Simulation summary

With B3LYP, we obtain for In9Al2GaTe3Se9 (P31m) a calculated electronic band gap of 1.55 eV.
Calculations on CaMg₂PBi (P3m1, #156) with GW (G₀W₀@LDA) yield a calculated electronic band gap of 1.05 eV.
Calculations on Mo₂SbTe₃ (P3m1, #156) with r²SCAN+rVV10 yield a calculated electronic band gap of 0.00 eV.
With HSE06@PBE, we obtain for cesium lead triiodide (CsPbI₃) (I4/mcm, #140) (+1.2% uniaxial strain parallel to [100]) a calculated electronic band gap of 1.84 eV.
Calculations on Zr₃GeO₈ (Pmmm, #47) (+2% uniaxial strain parallel to [010]) with r²SCAN yield a calculated electronic band gap of 1.86 eV.
Calculations on ordered In₀.₈Ga₀.₂P (Imm2, #44) (-2.4% uniaxial strain parallel to [001]) with r²SCAN yield a calculated electronic band gap of 1.16 eV. In the lab, unstrained In0.8Ga0.2P (alloy, F-43m) shows a band gap of 1.54 eV (single crystal, 300 K, direct, absorption).
Calculations on Al2AsSb (P-4m2) (P-4m2 order) with HSE06@PBE yield a calculated electronic band gap of 1.32 eV.
Calculations on wurtzite zinc sulphide (+2.4% [11-20]/[1-100] shear strain) with PBE0@PBE yield a calculated electronic band gap of 3.90 eV. Experiment gives unstrained ZnS (2H, P63mc) a band gap of 3.91 eV (2 K, gap at Gamma).
With SCAN, we obtain for ordered Mg₀.₅Zn₀.₅O (R3m, #160) (at 12 GPa) a calculated electronic band gap of 2.29 eV. In the lab, Mg0.5Zn0.5O (alloy, P63mc) shows a band gap of 4.5 eV (film).
Calculations on ordered BaZr₀.₅Ti₀.₅O₃ (P4mm, #99) (+1% uniaxial strain parallel to [100]) with PBE yield a calculated electronic band gap of 2.48 eV. When unstrained BaZr0.5Ti0.5O3 (alloy, Pm-3m) is measured, the band gap is 3.3 eV (diffuse reflectance).
Calculations on GeBi₂Sb₂Te₇ (P3m1, #156) with HSE06@PBE (remark: doubtful: the step to a band edge, which was taken from another method's bands, may not hold here) yield a calculated electronic band gap of 0.47 eV.
Calculations on Tl2Cd2CuO6 (I4/mmm) with PBE yield a calculated electronic band gap of 0.00 eV.
With PBE, we obtain for Co2Ni3CuAl6 (Cm) a calculated electronic band gap of 0.00 eV.
Calculations on cubic germanium telluride (Fm-3m, #225) with PBE yield a calculated electronic band gap of 0.38 eV. In the lab, GeTe (amorphous) shows an optical gap of 0.7 eV (298 K, Tauc extrapolation, optical absorption).
With HSE06, we obtain for AlHf₂VO₈ (I-4, #82) a calculated electronic band gap of 3.05 eV.
Calculations on V₂Ir₃Cu₃ (P-4m2, #115) (at 15 GPa) with PBEsol yield a calculated electronic band gap of 0.00 eV.